r²SCAN predicts that the (010) surface of rammelsbergite (nickel diarsenide) (space group Pnnm) (8.6 Å film) has a calculated Eg of 0.0 eV. In experiments on bulk NiAs2 (β, rammelsbergite, marcasite type, Pnnm), the band gap is 0.05 eV (ceramic, thermal gap, approximate, from data at 400-500 K, resistivity vs temperature). GGA-PBEsol gives Sn on the Al site (Sn_Al) (site 3 of 3) in Al3GaO6 (space group R3) (1 in 12) a length of lattice vector a of 4.904 Å, a cell length c of 13.18 Å, a mean dopant-site bond length (CN = 6) of 2.170 Å and a relative change in volume per atom of 3.462 %. GGA-PBEsol gives a (001)-oriented slab of AlPt (about 7 Å thick, with Ga for the outermost Al) a ⟨dNN⟩ of 2.525 Å, a z_max − z_min of the atomic positions of 5.705 Å and a nearest-neighbour distance from a substitution site to the rest of the slab of 2.555 Å. HSE predicts that the (11-20) surface of CdHgTe2 (space group R3m) (7.1 Å film) has a calculated Eg^dir of 1.661 eV. EAM (force field) predicts that gold (space group Fm-3m) has a bulk modulus B of 167 GPa. In the lab, it shows a bulk modulus of 173.2 GPa (fcc, 293 K). DFT-LDA gives the (11-20) surface of InGaBAs3 (space group P3m1) (7.9 Å film) (remark: doubtful: it includes the strain energy of another functional's geometry) a surface formation energy of 0.5 J/m^2. SCAN gives Ruddlesden-Popper strontium orthotitanate (space group I4/mmm) a calculated largest energy gap near the Fermi level of 2.453 eV and a calculated electronic gap between occupied and empty levels of 2.453 eV. Measurements on Sr2TiO4 (I4/mmm) find a band gap of 3.52 eV (powder, 295 K, diffuse reflectance). vdW-DF predicts that a nanosheet of MoTe4W (space group Pmma) (2 layers) has an effective mass of electrons of 0.47 m_e.